Simulation summary

In experiments on unstrained Si (Fd-3m), the volume is 20.02 Å³/atom (diffraction). At the SCC-DFTB (tight binding) level, hexagonal diamond Si in P63/mmc (+2.4% uniaxial strain along [1-100]) shows a volume of 20.6 Å³/atom.
At the PBEsol level, Ag2CuSn in Pmm2 (+2% uniaxial strain along [010]) shows a longest distance from Cu to its first shell of neighbours of 3.003 Å and a mean transverse strain of -0.760 %.